DFT results

* NbPt$_2$ in Fd$\bar{3}$m: vdW-DF average DOS within approximately ±0.2 eV of the Fermi level 1.344 states/eV per atom, G$_{Hill}$ 97.05 GPa, E$_{VRH}$ 253.2 GPa, second-order elastic constant C$_{11}$ 308.2 GPa, second-order elastic constant C$_{12}$ 169.2 GPa, second-order elastic constant C$_{44}$ 121.4 GPa
* B2 VRu, P = 16 GPa: vdW-DF-cx average DOS within approximately ±0.2 eV of the Fermi level 1.497 states/eV per atom, ⟨v$_F$⟩ 3.305 10⁵ m/s
* VWMn4 in P-3m1: PBEsol V/N 11.7 Å^3/atom
* thiourea (CH$_4$N$_2$S) in Pnma: rVV10 V/N 10.5 Å^3/atom [lab value: volume 11.27 Å³/atom (diffraction)]
* UAuC$_2$ in P4/nmm: PBEsol formation energy 0.42 eV per atom
* RuInF$_6$ in R$\bar{3}$m: LDA (remark: not the ground state; doubtful) V/N 11.9 Å^3/atom
* tetragonal CaTiO$_3$ perovskite, uniaxial [110] strain of +0.75%: r²SCAN E$_{strain}$ 0.571 meV/atom, uniaxial stress (tension positive) 2.158 GPa
* Au2 Ce1 In1 in Fm-3m: LDA (remark: doubtful) ⟨v$_F$⟩ 2.406 10⁵ m/s